First-principles data

A neutral lithium self-interstitial (Li(i)) in NaLiTaNbO6 (R3) (40 atoms per supercell) was studied in DFT (PBEsol) (remark: doubtful), where its net spin moment of the cell equals 0.000 μB and its largest spin moment on one atom equals 0.000 μB. Within DFT (PBE), Na substituting for K in K2CaC2O6 (R-3m) (1 in 8) is found to have a lattice constant a of 5.410 Å, a lattice constant c of 18.65 Å, a mean distance from the doped site to its 12 nearest neighbours of 2.939 Å and a change in volume per atom of -0.299 %. Within DFT (PBEsol), the (11-20) facet of RhPt (R-3m) (5.5 Å slab) is found to have a density of states within about 0.2 eV of the Fermi level of 2.005 states/eV per atom. Within DFT-LDA, magnesium metaphosphate (C2/m) is found to have a volume of 10.8 Å³/atom. Within DFT (PBE), the (110) facet of AuInSn (I4mm) (7.0 Å slab) is found to have a calculated band gap of 0.00 eV. Within DFT (PBE), the (010) surface of In4NPAs2 (Cm) (8.3 Å film) is found to have an ionization potential of 5.12 eV. Substitutional bismuth on the sulfur site (Bi(S)) (next to 3 Ti) in HfTiS4 (P-3m1) (substitution level 1/16) was studied in PBE+D3(BJ), where its lattice constant a equals 3.490 Å, its lattice constant c equals 11.63 Å, its mean distance from the doped site to its 3 nearest neighbours equals 2.961 Å and its change in volume per atom equals 2.936 %. Within DFT (PBE), the (001) facet of Cs2CdF4 (I4/mmm) (7.4 Å slab) is found to have a mean distance to the nearest neighbour of 2.506 Å, a distance between the film's outermost nuclei of 4.432 Å and a shortest distance between two atoms of 2.216 Å. Within r2SCAN meta-GGA, a neutral vacancy on the mercury sublattice (V(Hg)) in HgCdSTe (P-4m2) (32 atoms per supercell) is found to have a mean outward shift of the defect site's first shell of neighbours of -0.224 Å and a largest shift of a host atom of 0.953 Å. Within r²SCAN+D3(BJ), substitutional tellurium on the selenium site (Te(Se)) (site 2 of 2) in WSSe (P-6m2) (substitution level 1/16) is found to have a calculated widest gap near the Fermi level of 0.782 eV and a calculated gap between filled and empty levels of 0.782 eV. As measured, WSSe (P3m1) has an optical gap of 1.9 eV (film, 1 layer, 0 K, photoluminescence). Mg4CdO5 (Immm) was studied in DFT-LDA, where its hole mass (harmonic mean over directions) equals 1.753 m_e, its shear modulus (Hill average) equals 104.8 GPa, its Young's modulus (Hill average) equals 260.7 GPa, its Poisson's ratio (Hill average) equals 0.244 and its longitudinal speed of sound in a polycrystal equals 7.967 km/s. The (11-20) facet of TiNbC2 (R-3m) (6.2 Å slab) was studied in PET-OMAD-S (machine-learned potential), where its surface energy equals 3.63 J/m2. Within DFT-LDA, the (0001) facet of alpha-gallium(III) oxide (R-3c) (6.8 Å slab) is found to have a calculated smallest direct gap of 2.886 eV. Experiment gives bulk Ga2O3 (corundum, R-3c) a smallest direct gap of 5.32 eV. A neutral vacancy on the nitrogen sublattice (V(N)) in germanium nitride (I-43d) (28 atoms per supercell) was studied in DFT (PBEsol) (remark: doubtful), where its net spin moment of the cell equals 0.925 μB. Within DFT (PBEsol), TaW (Cmmm) is found to have a formation energy of -0.06 eV/atom. Within DFT (PBEsol), a neutral W vacancy (site 2 of 3) in W3MoO12 (P4) (32-atom cell) (remark: doubtful) is found to have a net spin moment of the cell of 6 μB. Within r2SCAN meta-GGA, SnHfGeSiO8 (Pmmm) is found to have a bulk modulus of 243 GPa. Within DFT (PBEsol), the (111) facet of cuprite (copper(I) oxide) (7.3 Å slab) is found to have a surface energy of 0.93 J/m2. A neutral vacancy on the copper sublattice (V(Cu)) (site 3 of 3) in eta2-AlCu (30 atoms per supercell) was studied in DFT (PBEsol), where its mean outward shift of the defect site's first shell of neighbours equals -0.043 Å and its largest shift of a host atom equals 0.131 Å. A sheet of r-BN (R3m) (3 layers) was studied in vdW-DF2, where its electron effective mass equals 0.52 m_e. Within PET-OMat-S (machine-learned potential), substitutional bismuth on the tellurium site (Bi(Te)) in Pt2SSe2Te (Pm) (substitution level 1/4) (remark: doubtful: it includes the strain energy of another functional's geometry) is found to have a substitution energy of 0.14 eV. Within DFT (PBE), a neutral vacancy on the oxygen sublattice (V(O)) (next to 2 Nb) in Pb2TiNbO6 (P4/mmm) (30 atoms per supercell) is found to have a density of states within about 0.4 eV of the Fermi level of 0.285 states/eV per atom. Within DFT (PBEsol), the (111) facet of Rb2OsBr6 (Fm-3m) (11.9 Å slab) is found to have a magnetic moment of 0.22 μB/atom. Within DFT (PBEsol), P substituting for S (next to 1 Hg and 3 Zn) in CdHgZn2S4 (R3m) (6.25% P) (remark: doubtful) is found to have a net spin moment of the cell of 0.443 μB and a largest spin moment on one atom of 0.049 μB. Within DFT (PBE), CoCuSi2 (Pmc2_1) (remark: doubtful: it includes the strain energy of another functional's geometry) is found to have a formation energy of -0.23 eV/atom. Within DFT (PBEsol), Ru3Ga4 (C2/m) (under -0.5% of biaxial strain in the (100) plane) is found to have a density of states within about 0.4 eV of the Fermi level of 0.716 states/eV per atom. InGa2Al2Sb5 (R3m) was studied in SevenNet-0 (machine-learned potential), where its volume equals 31.4 Å³/atom. Within DFT (PBEsol), a neutral vacancy on the nitrogen sublattice (V(N)) (site 2 of 8) in In3Al5N8 (P3m1) (48 atoms per supercell) is found to have a net spin moment of the cell of 1 μB and a largest spin moment on one atom of 0.150 μB. The (100) facet of orthorhombic zinc germanium nitride (13.8 Å slab) was studied in PBE+D3, where its ionization potential equals 5.22 eV. The (010) facet of ScAlN2 (Cm) (5.1 Å slab) was studied in DFT (PBEsol), where its mean distance to the nearest neighbour equals 1.896 Å, its distance between the film's outermost nuclei equals 3.594 Å and its shortest distance between two atoms equals 1.823 Å. Within PW91, the (010) facet of SnGe2Te3 (Cm) (6.5 Å slab) (remark: doubtful: it includes the strain energy of another functional's geometry) is found to have a surface energy of 0.33 J/m2. Within DFT (PBEsol), Sr3Ca5 (I4/mmm) (remark: doubtful: it includes the strain energy of another functional's geometry) is found to have an energy of mixing from Sr and Ca in the Fm-3m structure of 18.35 meV/atom.